Compound	Space group	Case	Method	Result	experiment
Sb2 Se2 Te1	#160	uniaxial strain ∥ [1$\bar{1}$00]: +2.4%	r²SCAN+D3(BJ)	average volume per atom 29.1 A^3/atom	unstrained Sb2 Se2 Te1 (R3m): volume = 28.79 Å³/atom (diffraction)
ordered SbNTe$_{0.5}$Se$_{0.5}$	#2	-	rVV10	CBM effective mass 0.84 m_0	-
Al1 C3 N1 Sn3	#6	-	PBEsol	v$_L$ (polycrystal) 6.563 km/s; polycrystalline transverse sound velocity 3.818 km/s; Debye temperature Θ$_D$ from the average sound velocity 515.3 K	-
Al1 S1 Sb1 Zn1	#160	-	PBEsol	G$_H$ 28.07 GPa; aggregate Young's modulus Y (VRH) 72.38 GPa; C$_{11}$ 95.48 GPa; C$_{12}$ 36.68 GPa; C$_{13}$ 33.61 GPa; C$_{33}$ 117.8 GPa	-
In2 S5 Sn1	#1	-	HSE06	calculated electronic band gap 2.50 eV	-
Ca1 Cd2 La1	#225	same cell size and shape as CaLaRh$_2$	WC	calculated electronic band gap 0.00 eV	-
ZrSe3	P21/m	-	r²SCAN+D3(BJ)	average volume per atom 24.0 A^3/atom	volume = 23.74 Å³/atom (diffraction)
Hf1 S2 Se2 W1	#12	-	r²SCAN	density of electronic states g(E) within roughly 0.2 eV on either side of the Fermi level 0.538 states/eV per atom	-